DFT results

According to GGA-PBE, the (0001) surface of NbCo3 in P63/mmc (4.1 Å film) has a work function of 4.65 eV.
At the GGA-PBEsol level, a (11-20) slab of InAuPdSn in P3m1, no. 156 (8.4 Å thick film) shows a work function of 4.42 eV.
At the GGA-PBE level, the (010) surface of ZrTiSi2 in Pmn21 (6.7 Å film) shows a work function of 2.65 eV.
According to GGA-PBEsol, a (100) slab of α-ZrSi in Pnma, no. 62 (10.4 Å thick film) has a work function of 2.73 eV.
According to DFT-LDA, a (110) slab of B2 PdCu (14.7 Å thick film) has a work function of 5.44 eV.
At the GGA-PBE level, a (110) slab of wilkmanite (Ni3Se4) in C2/m, no. 12 (3.5 Å thick film) shows a work function of 4.97 eV.
According to DFT-LDA, a (111) slab of Ag (9.6 Å thick film) has a work function of 4.84 eV. Experiment gives it a work function of 4.6 eV (single crystal, (111) face, UPS secondary electron cutoff).
At the r2SCAN+SOC level, a (11-20) slab of TiTa3C3 in R3m, no. 160 (7.7 Å thick film) shows a work function of 3.83 eV.
At the DFT-LDA level, a (001) slab of TiCu2 (≈9-Å-thick layer with the outermost Cu substituted by Ru, indices in the ordered crystal's lattice basis) shows a work function of 4.76 eV.
According to revPBE, the (001) surface of KMnS2 in C2/c (9.7 Å film) has a work function of 4.30 eV.
According to DFT-LDA, a sheet of C in Fmmm (2 layers) has a work function of 4.51 eV. When C (graphene, P63/mmc) is measured, the work function is 4.34 eV (monolayer, film).
According to GGA-PBEsol, a (111) slab of Mo (7.2 Å thick film) has a work function of 4.19 eV. In experiments on it, the work function is 4.3 eV (single crystal, (111) face, thermionic emission).
At the r²SCAN level, a (110) slab of NbC (thickness t ≈ 13 Å) shows a work function of 3.81 eV.
According to GGA-PBEsol, the (10-10) surface of NiAs-type SnCu in P63/mmc (3.6 Å film) (remark: doubtful) has a work function of 4.38 eV.
According to GGA-PBEsol, a (001) slab of MnO (thickness of about 11 Å, with substitution of the outermost Mn by Cu) has a work function of 4.62 eV.
At the GGA-PBEsol level, a (10-10) slab of TaNb2N3 in R32, no. 155 (4.4 Å thick film) shows a work function of 4.01 eV.
At the LAK level, the (001) surface of SrSi2 in P4132 (4.9 Å film) shows a work function of 3.38 eV.
According to WC, the (010) surface of VWGe2Si2 in Cmmm (4.0 Å film) has a work function of 4.43 eV.
According to r²SCAN, a (001) slab of Fe4Co in C2/c, no. 15 (6.6 Å thick film) (remark: doubtful) has a work function of 4.55 eV.
According to WC, a (100) slab of VCoSi in Pnma, no. 62 (5.9 Å thick film) has a work function of 4.68 eV.
At the PBE+SOC level, the (001) surface of rock-salt YS in Fm-3m (11.1 Å film) shows a work function of 2.45 eV.
At the GGA-PBEsol level, a (110) slab of rock-salt LaSe in Fm-3m, no. 225 (17.0 Å thick film) shows a work function of 2.51 eV.
According to GGA-PBEsol, a (100) slab of ordered Ta0.5Nb0.5As0.5P0.5 in Imm2, no. 44 (10.1 Å thick film) has a work function of 4.75 eV.
At the DFT-LDA level, a (10-11) slab of OsPt4 in R-3m, no. 166 (7.1 Å thick film) shows a work function of 5.85 eV.